1. trigonal BaCa<sub>2</sub>Br<sub>6</sub> [P-31m, no. 162]: DFT (PBEsol) computed band gap 4.70 eV
2. BaZrPt [P4/nmm]: HSE06 hybrid DFT computed band gap 0.00 eV
3. rhombohedral In<sub>2</sub>Sb<sub>2</sub>S<sub>3</sub>Se<sub>3</sub> [R3m, no. 160], -2% (0001) biaxial strain: HSE06+D3(BJ) computed band gap 1.17 eV
4. rutile germania, uniaxial strain ε = +1.6% along [001]: GW (G0W0@r²SCAN) computed band gap 3.98 eV; vs observed: unstrained GeO2 (rutile, P42/mnm): band gap 4.68 eV (10 K, optical absorption)
5. tetragonal AgLu<sub>2</sub>AsSe<sub>2</sub> [I-4m2, no. 119]: LC-ωPBE computed band gap 6.70 eV
6. monoclinic CaTaNbO<sub>6</sub> [Cm, no. 8]: evGW0@r²SCAN computed band gap 6.32 eV
7. InBY4Sb6 [Cm]: HISS computed band gap 0.00 eV
8. tetragonal Ga<sub>2</sub>AlSb<sub>3</sub> [I-4m2, no. 119]: HSE06 hybrid DFT computed band gap 1.08 eV
9. rhombohedral Cd<sub>3</sub>ZnS<sub>2</sub>Te<sub>2</sub> [R3m, no. 160]: r²SCAN+rVV10 computed band gap 0.50 eV
10. rhombohedral titanium difluoride (TiF<sub>2</sub>) [R3m, no. 160]: HSE06+D3 computed band gap 2.23 eV
11. orthorhombic La<sub>2</sub>GaTe [Cmcm, no. 63]: DFT-LDA computed band gap 0.00 eV
12. rhombohedral Bi<sub>2</sub>SbS [R-3m, no. 166]: DFT (PBEsol) computed band gap 0.00 eV
13. rhombohedral K<sub>4</sub>CdAs<sub>2</sub> [R-3m, no. 166]: M06-2X computed band gap 2.78 eV
14. orthorhombic Li<sub>4</sub>CuNBrCl [Imm2, no. 44], -1% (010) biaxial strain: DSH computed band gap 3.77 eV
15. rhombohedral Mg<sub>2</sub>HgI<sub>4</sub> [R-3m, no. 166]: HSE06 hybrid DFT computed band gap 3.45 eV
16. rhombohedral BeZnSe<sub>2</sub> [R3m, no. 160], ε = +3% along [0001], all other strain components zero: DFT-LDA computed band gap 1.80 eV
17. tetragonal RbNa<sub>2</sub>CuO<sub>2</sub> [I4/mmm, no. 139]: LC-ωPBE computed band gap 8.63 eV
18. tetragonal Y<sub>2</sub>ZnIn [P4/mmm, no. 123], uniaxial strain ε = +2.4% along [001]: PBEsol+SOC computed band gap 0.00 eV
19. trigonal V<sub>2</sub>SSe<sub>2</sub>Te [P3m1, no. 156]: r²SCAN+SOC computed band gap 0.00 eV
20. orthorhombic CdHg<sub>4</sub>SSe<sub>4</sub> [Imm2, no. 44]: HSE06 hybrid DFT computed band gap 0.25 eV
21. monoclinic Sb<sub>4</sub>Se<sub>4</sub>Br<sub>3</sub>Cl [Cm, no. 8]: r²SCAN+D3(BJ)-ATM computed band gap 1.10 eV
22. cubic Zn<sub>3</sub>CdSn<sub>8</sub> [Pm-3m, no. 221]: HISS computed band gap 0.00 eV
23. hexagonal TaCuSe<sub>2</sub> [P6<sub>3</sub>mc, no. 186]: HISS (remark: doubtful) computed band gap 0.39 eV
24. trigonal CaMn<sub>2</sub>P<sub>2</sub> [P-3m1, no. 164], ε = +1.5% along [0001], all other strain components zero: DFT-LDA computed band gap 0.00 eV
25. AlSeAt [C2/m]: r²SCAN+D4 computed band gap 1.57 eV
26. orthorhombic Y<sub>2</sub>Ni<sub>2</sub>Ga [Immm, no. 71], +0.75% (001) biaxial strain: DFT (PBEsol) computed band gap 0.00 eV
27. Si3GeSn2 [Imm2]: HSE06 hybrid DFT computed band gap 0.43 eV
28. TiAlC2 [P3m1], on the lattice of WAlC2: HSE06 hybrid DFT computed band gap 0.00 eV
29. trigonal LiScSTe [P3m1, no. 156], at the lattice parameters of LiLuSTe: r2SCAN meta-GGA computed band gap 1.52 eV
30. tetragonal MnPdCuGe<sub>2</sub> [I-4m2, no. 119]: PBEsol+DMFT computed band gap 0.00 eV
31. tetragonal V<sub>2</sub>CuSi [P4/mmm, no. 123], at the lattice parameters of V<sub>2</sub>CuAl: rMS-RPBEl computed band gap 0.00 eV
32. trigonal Cd<sub>2</sub>HgSe<sub>2</sub>Te [P3m1, no. 156]: SCAN0 computed band gap 1.03 eV